Compound, Symmetry, Case, Theory, Remark, Calculated band gap [eV], lab value
perovskite rubidium manganese trifluoride, Pm-3m, on the r2SCAN+U structure, G₀W₀@r2SCAN, by VASP, 6.68, -
NaB15, Imma, -, AM05, -, 0.00, -
Ba4Ge3S9Cl2, P6_3, on the r2SCAN+rVV10 structure, PBE0, -, 4.49, band gap 2.91 eV (hexagonal)
Ruddlesden-Popper distrontium titanate, -, -, r2SCANh, -, 3.29, "band gap 3.52 eV (powder, 295 K, diffuse reflectance)"